Simulation summary

Compound  Symmetry  Case  Theory  Volume [Å³ per atom]  measured
TlBiF6  R-3  -  PET-MAD-S 1.6 (machine-learned potential)  16.8  -
ScB3N4  P-43m  -  SCAN  7.8  -
Heusler GaCo2Fe  -  at a pressure of 6 GPa  LDA  10.6  GaCo2Fe (Fm-3m) at ambient pressure: volume = 11.80 Å³/atom (diffraction)
ordered Hf2Te0.5S0.5  Pmma  -  r²SCAN  21.5  -
NiSrH6  R-3m  -  MACE-MPA-0+D3(BJ) (machine-learned potential)  9.1  -
Ti2Se  P63/mmc  -  r²SCAN+SOC  17.5  Ti2Se (Pnnm): volume = 16.46 Å³/atom (diffraction)
InCd4Ba2Si3  P-4m2  -  r²SCAN  25.3  -
Al5PdY  P4/mmm  under uniaxial strain of +1% in the [100] direction  PET-OMAD-S (machine-learned potential)  18.1  -
Ga3Al2As5  I-4m2  +3% uniaxial strain along [100]  PET-MAD-S 1.6 (machine-learned potential)  23.2  -
AlNi2Ti  P4/mmm  -  PET-OMat-S (machine-learned potential)  12.9  -
Sn3Pt2IrRu3Ti3  Imm2  -  MACE-MPA-0 (machine-learned potential)  15.9  -
NiTa2  I4/mmm  -  PBEsol  15.2  NiTa2 (I4/mcm): volume = 15.69 Å³/atom (diffraction)